{"formula": "MnSc4AlNb6O24", "sg": "P-1, #2", "xc": "r2SCAN", "modulus of rigidity (G) [GPa]": 69, "elastic modulus (E) [GPa]": 184}
{"formula": "ordered Ta0.8Nb0.2C", "sg": "R-3m, #166", "xc": "r2SCAN", "modulus of rigidity (G) [GPa]": 202, "elastic modulus (E) [GPa]": 504}
{"formula": "Ca5Ag4Mg5F24", "sg": "P2_1/c, #14", "xc": "r2SCAN", "modulus of rigidity (G) [GPa]": 39, "elastic modulus (E) [GPa]": 101}
{"formula": "orthorhombic GdNiO3", "xc": "r²SCAN+U", "modulus of rigidity (G) [GPa]": 82, "elastic modulus (E) [GPa]": 215}
{"formula": "CuFeS2", "sg": "Pna2_1, #33", "xc": "r2SCAN", "modulus of rigidity (G) [GPa]": 27, "elastic modulus (E) [GPa]": 72, "experiment": "CuFeS2 (tetragonal chalcopyrite, I-42d): shear modulus 26.94 GPa (ceramic, 300 K, derived from ultrasonic sound velocities), Young's modulus 69.9 GPa (ceramic, 300 K, derived from ultrasonic sound velocities)"}
{"formula": "Zr3NbMoMnGe3", "sg": "Immm, #71", "xc": "r2SCAN", "modulus of rigidity (G) [GPa]": 72, "elastic modulus (E) [GPa]": 184}
{"formula": "Zr5Si3N", "sg": "P6_3/mcm, #193", "xc": "r2SCAN", "modulus of rigidity (G) [GPa]": 109, "elastic modulus (E) [GPa]": 265}
{"formula": "IrPS", "sg": "Pca2_1, #29", "xc": "r²SCAN+rVV10", "modulus of rigidity (G) [GPa]": 139, "elastic modulus (E) [GPa]": 341}
{"formula": "SrHg2In", "sg": "Cmcm, #63", "xc": "r²SCAN+rVV10", "modulus of rigidity (G) [GPa]": 21, "elastic modulus (E) [GPa]": 55}
{"formula": "Na20CoMo9O40", "sg": "I-4", "xc": "r²SCAN+U", "modulus of rigidity (G) [GPa]": 33, "elastic modulus (E) [GPa]": 84}
{"formula": "Gd12Mg3Al10Si6O48", "sg": "P1", "xc": "r2SCAN", "modulus of rigidity (G) [GPa]": 86, "elastic modulus (E) [GPa]": 219}
{"formula": "T′-phase La2CuO4", "xc": "r2SCAN", "modulus of rigidity (G) [GPa]": 65, "elastic modulus (E) [GPa]": 168, "experiment": "La2CuO4 (Cmce): shear modulus 63 GPa (ceramic, corrected to zero porosity), Young's modulus 161.1 GPa (ceramic, corrected to zero porosity)"}